compound, space group, system, theory, remark, top zone-centre optical mode [cm^-1], experimental value
monoclinic Al6P2As3Sb, "Cm, monoclinic", "uniaxially strained by +1.6% along [001], zero transverse strain", GFN1-xTB (tight binding), without LO-TO splitting, 394, -
tetragonal ordered W0.5Mo0.5O3, "P4cc, tetragonal", "-2.4% (001) biaxial strain, out-of-plane dimension fixed", MACE-MPA-0 (machine-learned potential), without LO-TO splitting, 1019, -
antiferrodistortive SrTiO3, -, -1.5% (001) biaxial strain, PBEsol, without LO-TO splitting, 835, "unstrained SrTiO3 (cubic perovskite, Pm-3m): highest zone-centre phonon = 544 cm⁻¹ (single crystal, 300 K, infrared ellipsometry)"
trigonal Ta2CrMoP4, "P3m1, trigonal", -, PET-OMat-S (machine-learned potential), without LO-TO splitting, 420, -
hexagonal NbMoCo6, "P-6m2, hexagonal", -, PET-OMat-S (machine-learned potential), without LO-TO splitting, 283, -
trigonal TaVC, "P3m1, trigonal", -, PET-OMat-S (machine-learned potential), without LO-TO splitting, 628, -
tetragonal HfO2, "P42/nmc, tetragonal", uniaxially strained by +1% along [001], PBEsol, without LO-TO splitting, 667, unstrained HfO2 (P21/c): highest zone-centre phonon = 773 cm⁻¹ (Raman scattering)
trigonal GeSi2, "P3m1, trigonal", uniaxially strained by -3% along [0001], GFN1-xTB (tight binding), without LO-TO splitting, 442, -